Simulation summary

## Si3Ge5 [P-43m], +1% biaxial strain in the (001) plane
LDA results
calculated smallest direct gap: 0.413 eV

## Mn3AlC [Pm-3m], no spin
PBE results
lattice constant a: 3.775 Å
density: 6.290 g/cm³
mean distance to the nearest neighbour: 2.044 Å
measured: Mn3AlC (Pm-3m): a = 3.869 Å (powder, X-ray diffraction)

## Sn₂AuCu₅ [Amm2], +0.5% (010) biaxial strain
PET-OMAD-S (machine-learned potential) results
volume: 15 Å³ per atom

## ordered Hf₀.₅Zr₀.₅ [P-6m2], -3% (0001) biaxial strain
PBEsol results
lowest optical phonon at the zone centre (negative if imaginary): 69.87 cm⁻¹

## HfNbC2 [P-6m2]
PBE results
density: 10.03 g/cm³
mean distance to the nearest neighbour: 2.280 Å
lattice constant a: 3.206 Å
lattice constant c: 10.99 Å
mean distance from the Hf site to its 6 nearest neighbours: 2.327 Å

## PtOTe [P3m1]
LDA (VWN) results
density of states within about 0.2 eV of the Fermi level: 0.103 states/eV per atom

## AlB2-type ZrB2 [P6/mmm]
r2SCAN results
volume: 10 Å³ per atom
measured: volume 10.18 Å³/atom (diffraction)

## MnCoGd₂O₆ [P2₁/c]
PBE+U results
lattice constant a: 5.358 Å
lattice constant b: 5.646 Å
lattice constant c: 9.322 Å
β of the conventional cell: 124.9 °
measured: a = 5.316 Å (on the paper's own axes)

## ReZrS₄ [P-6m2]
LDA (VWN) results
magnetic moment: 0.0 μB per atom

## RhCo2Ni [Pmm2], +2.4% uniaxial strain along [010], other dimensions held
PBEsol results
density of states within about 0.2 eV of the Fermi level: 1.062 states/eV per atom
spin polarisation near the Fermi level: -45.26 %
largest spin moment on one atom: 1.913 μB

## Li2PbSn [P4/mmm], +3% uniaxial strain along [110]
PBE results
calculated band gap: 0.0 eV

## cubic perovskite lead hafnium oxide, pressure: 2 GPa
PBE results
electron effective mass: 0.27 electron masses